Simulation summary

Formula	Symmetry	Case	Functional	Result	lab value
rhombohedral AgSbTe₂	-	-	DFT (PBE)	mean density of states in a window of roughly ±0.2 eV centred on EF 0.231 states/eV per atom; E − E(P4/mmm) -56.91 meV atom⁻¹	-
NbW2MoSe8	P-6m2	-	PBE+D3(BJ)	cell parameter a 3.314 Å; lattice constant c 25.39 Å; crystallographic density Dx 8.168 g/cm^3; average nearest-neighbor distance 2.548 Å	-
wurtzite InP	-	under uniaxial strain of +0.8% in the [11̄00] direction	SevenNet-l3i5 (machine-learned potential)	cell volume per atom 26.6 Å³ per atom	unstrained InP (F-43m): volume 25.03 Å³/atom (diffraction)
SiC	I-4m2	-	DFT (PBEsol)	formation energy per atom 0.39 eV per atom	SiC (3C, F-43m): formation enthalpy -62.7 kJ/mol (298 K)